Calculated properties

Within M05-2X, MnInGaTe4 (I-4) (remark: not the ground state) is found to have a largest spin moment on one atom of 4.521 μB.

Within rVV10, OsHBr6 (C2/m) (remark: doubtful: the gap is so narrow that the bands may be inverted) is found to have a mean electron effective mass of 1.74 electron masses.

Within DFT (PBEsol), MgCd4Se2Te3 (R3m) is found to have a lowest optical phonon at the zone centre (negative if imaginary) of 21.15 cm⁻¹.

Within DFT (PBEsol), Cs2LiTlCl6 (Fm-3m) (biaxially strained by +0.5% in the (001) plane) is found to have a volume of 28 Å³ per atom.

Within MN12-SX, MgCa2S3 (Immm) is found to have a calculated band gap of 3.7 eV.

A15 Mo3Sn (Pm-3n) (biaxially strained by +1.6% in the (110) plane) was studied in DFT (r2SCAN), where its density equals 10.03 g/cm³, its mean distance to the nearest neighbour equals 2.627 Å, its shortest distance from Sn to its first shell of neighbours equals 2.829 Å, its longest distance from Sn to its first shell of neighbours equals 2.884 Å and its strain normal to the (110) plane equals -1.286 %.

Within PBEsol+SOC, Mn2Ge2STe3 (R3m) (remark: not the ground state; doubtful) is found to have a density of states within about 0.2 eV of the Fermi level of 0.213 states/eV per atom.

antifluorite Li2O was studied in PBEsol+D3(BJ), where its volume equals 8 Å³ per atom. In experiments on it, the volume is 8.22 Å³/atom (diffraction).

Within PET-MAD-S 1.6+D3(BJ) (machine-learned potential), InGaSSe (Pm) is found to have a volume of 25 Å³ per atom.

CaBePH (P3m1) was studied in hybrid DFT (HSE06), where its volume equals 13 Å³ per atom.

YAuZnIn (F-43m) was studied in DFT (r2SCAN), where its volume equals 20 Å³ per atom.

Cs3SeO4H (P-43m) was studied in DFT (PBEsol), where its lowest optical phonon at the zone centre (negative if imaginary) equals 24.07 cm⁻¹, its mean electronic relative permittivity equals 2.808, its long-wavelength refractive index (mean over directions) equals 1.676 and its birefringence (extraordinary less ordinary index) equals 0.000.